DFT results

Crystal & Symmetry & Method & Result & measured \\
\hline
Tl$_3$GdI$_6$ (thallium gadolinium iodide) & C2 & r2SCAN+rVV10 shifted to the HSE06 gap & zero-frequency electronic refractive index 2.09; clamped-ion dielectric permittivity ε(∞) 4.35; real refractive index (589 nm) 2.17; double refraction at long wavelengths 0.079; birefringence (λ = 589 nm) 0.094; Abbe number 19 & - \\
KNaSO$_4$ & P3m1 & r2SCAN shifted to the HSE06 gap & zero-frequency electronic refractive index 1.54; clamped-ion dielectric permittivity ε(∞) 2.36; real refractive index (589 nm) 1.55; double refraction at long wavelengths 0.012; birefringence (λ = 589 nm) 0.012; Abbe number 84 & refractive index = 1.494 (powder, at 589 nm, along c, grain immersion) \\
Rb$_3$PbGe$_2$Cl$_9$ & P$\bar{3}$m1 & r2SCAN+rVV10 shifted to the HSE06 gap & zero-frequency electronic refractive index 2.16; clamped-ion dielectric permittivity ε(∞) 4.66; real refractive index (589 nm) 2.42; double refraction at long wavelengths 0.009; birefringence (λ = 589 nm) 0.026; direct-transition absorption onset at α = 1 × 10⁴ cm⁻¹ 1.67 eV & - \\
Hg$_3$SnTe$_2$Cl$_6$ & C2/m & r2SCAN+rVV10 shifted to the HSE06 gap & zero-frequency electronic refractive index 2.35; clamped-ion dielectric permittivity ε(∞) 5.50; real refractive index (589 nm) 2.55; double refraction at long wavelengths 0.422; birefringence (λ = 589 nm) 0.566; Abbe number 7.6 & - \\
InSb$_2$O$_4$Cl & P4/mmm & r2SCAN shifted to the HSE06 gap & zero-frequency electronic refractive index 2.29; clamped-ion dielectric permittivity ε(∞) 5.26; real refractive index (589 nm) 2.40; double refraction at long wavelengths 0.106; birefringence (λ = 589 nm) 0.092; direct-transition absorption onset at α = 1 × 10⁴ cm⁻¹ 2.72 eV & - \\
CsPb$_3$Br$_7$ (cesium lead bromide) & C2/m & r2SCAN+rVV10 shifted to the HSE06 gap & zero-frequency electronic refractive index 2.20; clamped-ion dielectric permittivity ε(∞) 4.86; real refractive index (589 nm) 2.33; double refraction at long wavelengths 0.113; birefringence (λ = 589 nm) 0.159; Abbe number 13 & - \\
Na2HgI4 & Fd-3m & r2SCAN shifted to the HSE06 gap + SOC & zero-frequency electronic refractive index 2.07; clamped-ion dielectric permittivity ε(∞) 4.28; real refractive index (589 nm) 2.28; direct-transition absorption onset at α = 1 × 10⁴ cm⁻¹ 2.00 eV; theoretical absorption onset relative to the band gap 0.04 eV; direct-transition absorption onset at α = 10 × 10⁴ cm⁻¹ 2.98 eV & - \\
ordered Cs$_{0.5}$Li$_{0.5}$GdS$_2$ & Cmcm & r2SCAN+rVV10 shifted to the HSE06 gap & zero-frequency electronic refractive index 2.27; clamped-ion dielectric permittivity ε(∞) 5.13; real refractive index (589 nm) 2.39; double refraction at long wavelengths 0.046; birefringence (λ = 589 nm) 0.062; Abbe number 13 & - \\
orthorhombic rubidium ferrite & - & r2SCAN+U shifted to the HSE06 gap & zero-frequency electronic refractive index 1.85; clamped-ion dielectric permittivity ε(∞) 3.41; real refractive index (589 nm) 1.90; double refraction at long wavelengths 0.014; birefringence (λ = 589 nm) 0.016; Abbe number 23 & - \\
V$_3$O$_5$F$_3$ & Cc & r2SCAN+U shifted to the HSE06 gap & zero-frequency electronic refractive index 2.22; clamped-ion dielectric permittivity ε(∞) 4.94; real refractive index (589 nm) 2.41; double refraction at long wavelengths 0.241; birefringence (λ = 589 nm) 0.369; direct-transition absorption onset at α = 1 × 10⁴ cm⁻¹ 2.44 eV & - \\
C6H8CoO4 & P2/c & r2SCAN+rVV10 shifted to the HSE06 gap & zero-frequency electronic refractive index 1.59; clamped-ion dielectric permittivity ε(∞) 2.51; real refractive index (589 nm) 1.60; double refraction at long wavelengths 0.082; birefringence (λ = 589 nm) 0.086; Abbe number 63 & - \\
monoclinic InPO$_4$·2H$_2$O & - & r2SCAN shifted to the HSE06 gap & zero-frequency electronic refractive index 1.57; clamped-ion dielectric permittivity ε(∞) 2.48; real refractive index (589 nm) 1.59; double refraction at long wavelengths 0.022; birefringence (λ = 589 nm) 0.022; Abbe number 71 & - \\
Ca$_3$SbAs & Pmmn & r2SCAN+rVV10 shifted to the HSE06 gap & zero-frequency electronic refractive index 2.92; clamped-ion dielectric permittivity ε(∞) 8.51; real refractive index (589 nm) 3.89; double refraction at long wavelengths 0.117; birefringence (λ = 589 nm) 0.911; direct-transition absorption onset at α = 1 × 10⁴ cm⁻¹ 1.73 eV & - \\
SnSbF$_5$ & Cc & r2SCAN shifted to the HSE06 gap & zero-frequency electronic refractive index 1.76; clamped-ion dielectric permittivity ε(∞) 3.09; real refractive index (589 nm) 1.80; double refraction at long wavelengths 0.070; birefringence (λ = 589 nm) 0.082; Abbe number 24 & - \\
K$_2$HfSnS$_4$ (potassium hafnium tin sulfide) & P2/m & r2SCAN+rVV10 shifted to the HSE06 gap & zero-frequency electronic refractive index 2.71; clamped-ion dielectric permittivity ε(∞) 7.37; real refractive index (589 nm) 3.40; double refraction at long wavelengths 0.702; birefringence (λ = 589 nm) 1.869; direct-transition absorption onset at α = 1 × 10⁴ cm⁻¹ 1.70 eV & - \\
GeS2 & P42/nmc & r2SCAN+rVV10 shifted to the HSE06 gap & zero-frequency electronic refractive index 2.41; clamped-ion dielectric permittivity ε(∞) 5.83; real refractive index (589 nm) 2.54; double refraction at long wavelengths 0.032; birefringence (λ = 589 nm) 0.014; direct-transition absorption onset at α = 1 × 10⁴ cm⁻¹ 2.59 eV & GeS2 (amorphous): refractive index = 2.2 (at 589 nm) \\
Rb$_2$Ac$_2$ZrS$_6$ (rubidium actinium zirconium sulfide) & C2/m & r2SCAN+rVV10 shifted to the HSE06 gap & zero-frequency electronic refractive index 2.15; clamped-ion dielectric permittivity ε(∞) 4.64; real refractive index (589 nm) 2.28; double refraction at long wavelengths 0.151; birefringence (λ = 589 nm) 0.198; Abbe number 11 & - \\
MnAlPa$_2$O$_8$ (manganese aluminum protactinium oxide) & C2/m & r2SCAN shifted to the HSE06 gap & zero-frequency electronic refractive index 2.11; clamped-ion dielectric permittivity ε(∞) 4.46; real refractive index (589 nm) 2.17; double refraction at long wavelengths 0.166; birefringence (λ = 589 nm) 0.185; Abbe number 25 & - \\
C$_9$H$_{20}$Cl$_2$N$_2$O$_5$Pt & P$\bar{1}$ & r2SCAN+rVV10 shifted to the HSE06 gap & zero-frequency electronic refractive index 1.72; clamped-ion dielectric permittivity ε(∞) 2.95; real refractive index (589 nm) 1.75; double refraction at long wavelengths 0.051; birefringence (λ = 589 nm) 0.057; Abbe number 34 & - \\
RaSrGa4O8 & Imm2 & r2SCAN shifted to the HSE06 gap & zero-frequency electronic refractive index 1.77; clamped-ion dielectric permittivity ε(∞) 3.13; real refractive index (589 nm) 1.79; double refraction at long wavelengths 0.028; birefringence (λ = 589 nm) 0.030; Abbe number 43 & - \\
AlSnO(BO$_3$) & Pnma & r2SCAN shifted to the HSE06 gap & zero-frequency electronic refractive index 1.99; clamped-ion dielectric permittivity ε(∞) 3.96; real refractive index (589 nm) 2.06; double refraction at long wavelengths 0.160; birefringence (λ = 589 nm) 0.215; Abbe number 19 & - \\
NaCoAsCl$_6$ & P312 & r2SCAN+U shifted to the HSE06 gap & zero-frequency electronic refractive index 1.99; clamped-ion dielectric permittivity ε(∞) 3.95; real refractive index (589 nm) 2.06; double refraction at long wavelengths 0.063; birefringence (λ = 589 nm) 0.075; Abbe number 18 & - \\
NaYMgCl6 & P-31c & r2SCAN+rVV10 shifted to the HSE06 gap & zero-frequency electronic refractive index 1.70; clamped-ion dielectric permittivity ε(∞) 2.89; real refractive index (589 nm) 1.72; double refraction at long wavelengths 0.023; birefringence (λ = 589 nm) 0.025; Abbe number 45 & - \\
C$_3$H$_{10}$Br$_3$NSn & P2$_1$ & r2SCAN+rVV10 shifted to the HSE06 gap & zero-frequency electronic refractive index 1.91; clamped-ion dielectric permittivity ε(∞) 3.65; real refractive index (589 nm) 2.00; double refraction at long wavelengths 0.049; birefringence (λ = 589 nm) 0.071; Abbe number 12 & - \\